hybrid DFT (HSE06) run on SrTiF6 [R-3m] finished: theoretical min. direct gap = 6.71 eV
r²SCAN+rVV10 run on GaAsO₃ [#148] finished: theoretical min. direct gap = 4.22 eV
hybrid DFT (HSE06) run on RbLiN₂O₆ [#19] finished: theoretical min. direct gap = 5.53 eV
hybrid DFT (HSE06) run on PbCl₂ [#225] finished: theoretical min. direct gap = 5.07 eV, theoretical band gap including spin-orbit coupling = 3.58 eV [observed: PbCl2 (Pnma): band gap = 4.86 eV (probably a direct gap, at an unstated temperature, from optical spectra, on microcrystals embedded in NaCl); PbCl2 (orthorhombic, Pnma): band gap = 4.88 eV (298 K)]
r²SCAN+rVV10 run on Bi2AlO5 [C2/c] finished: theoretical min. direct gap = 1.86 eV
r²SCAN+U run on SrGe₂VO₆ [#15] finished: theoretical min. direct gap = 0.87 eV
DFT (r2SCAN) run on AlLaO₃ [#82] finished: theoretical min. direct gap = 4.86 eV [observed: AlLaO3 (R-3c): band gap = 5.6 eV (single crystal, optical measurement)]
hybrid DFT (HSE06) run on PbZnO₄H₂ [#14] finished: theoretical min. direct gap = 1.81 eV, theoretical band gap including spin-orbit coupling = 1.83 eV
hybrid DFT (HSE06) run on post-perovskite MgSiO₃ finished: theoretical min. direct gap = 7.03 eV [observed: MgSiO3 (enstatite, Pbca): band gap = 8.8 eV (300 K, normal-incidence specular reflectance)]
DFT (r2SCAN) run on YCrMoN4 [Pnma] finished: theoretical min. direct gap = 1.49 eV
r²SCAN+rVV10 run on Ni₂ZrCN₄ [#166] finished: theoretical min. direct gap = 0.83 eV
hybrid DFT (HSE06) run on Cs2MgGe4 [Imm2] finished: theoretical min. direct gap = 2.20 eV, theoretical band gap including spin-orbit coupling = 1.72 eV, density = 3.29 g/cm³, formation energy with respect to competing phases = 68 meV atom⁻¹
r²SCANh run on Ta₂HfSrO₆ [#47] finished: theoretical min. direct gap = 0.62 eV, density = 9.42 g/cm³, formation energy with respect to competing phases = 54 meV atom⁻¹
r²SCAN+rVV10 run on In₆Tl₄HgCs₈ [#148], no spin finished: theoretical min. direct gap = 0.32 eV
optB86b-vdW run on TeO₂ [#122] finished: theoretical min. direct gap = 2.28 eV [observed: TeO2 (alpha-TeO2 (paratellurite), P41212): smallest direct gap = 3.79 eV (powder, diffuse reflectance spectroscopy)]
hybrid DFT (HSE06) run on MgCa₃Se₄ [#221] finished: theoretical min. direct gap = 2.04 eV, theoretical band gap including spin-orbit coupling = 1.89 eV